rev-vdW-DF2 run on Pt2PdMn3 [P3m1], no spin (remark: doubtful: it includes the strain energy of another functional's geometry) finished: energy relative to the ferromagnetic start = 65.57 meV per Mn atom
LDA run on indium telluride (InTe), two-dimensional crystal, on the lattice of InSe finished: calculated smallest direct gap = 1.754 eV
EAM (force field) run on Pd-Cu compound Pd3Cu2 [R-3m] finished: elastic constant C44 = 36.56 GPa, Poisson's ratio (Hill average) = 0.383, longitudinal speed of sound in a polycrystal = 4.558 km/s, transverse speed of sound in a polycrystal = 1.982 km/s, elastic Debye temperature = 277.7 K
GGA-PBEsol run on MnCr2SiSe6 [R3], +1% biaxial strain in the (0001) plane finished: volume = 19.5 Å³ per atom
TASK run on Ag3GeF7 [R3m], +3% uniaxial strain along [11-20] (remark: doubtful) finished: hole mass (harmonic mean over directions) = 4.389 m_e
r²SCAN run on wolframite-type GaTaO4 [P2/c], +3% biaxial strain in the (001) plane, other dimensions held (remark: doubtful) finished: hole mass (harmonic mean over directions) = 1.911 m_e
HSE run on SrCaMg4O6 [C2/m], +1.5% biaxial strain in the (001) plane finished: longest distance from Ca to its first shell of neighbours = 2.671 Å, strain normal to the (001) plane = -0.805 %
SCAN run on ReW3Se7Te [P3m1] finished: calculated band gap = 0.00 eV
r²SCAN run on strontium iridium boride (SrIr2B2) [Fddd], +3% biaxial strain in the (001) plane finished: longest distance from B to its first shell of neighbours = 2.184 Å, strain normal to the (001) plane = -3.024 %
PET-OMat-S (machine-learned potential) run on TiCo5Ge4 [P4/mmm] finished: bulk modulus = 147 GPa
GGA-PBEsol run on LiAgBa2Te2F2 [P-4m2] (remark: without LO-TO splitting) finished: highest zone-center phonon = 320 cm⁻¹
LDA run on potassium sodium manganese chloride (KNaMnCl6) [P312] finished: calculated band gap = 1.53 eV
PET-OMat-S (machine-learned potential) run on t-HfO2 finished: volume = 11.2 Å³ per atom; vs observed: HfO2 (P21/c): volume = 11.53 Å³/atom (diffraction)
PET-OMat-S (machine-learned potential) run on ordered CaZn2Al0.5Ga1.5 [C222] finished: lowest optical phonon at the zone centre (negative if imaginary) = 52.49 cm⁻¹
PET-OMat-S (machine-learned potential) run on ordered ZnS0.25Se0.75 [Pmn21] finished: volume = 22.7 Å³ per atom
r²SCAN run on Mn-Fe-Ni compound MnFe8Ni3 [Pmmm], at 7.5 GPa finished: volume = 11.3 Å³ per atom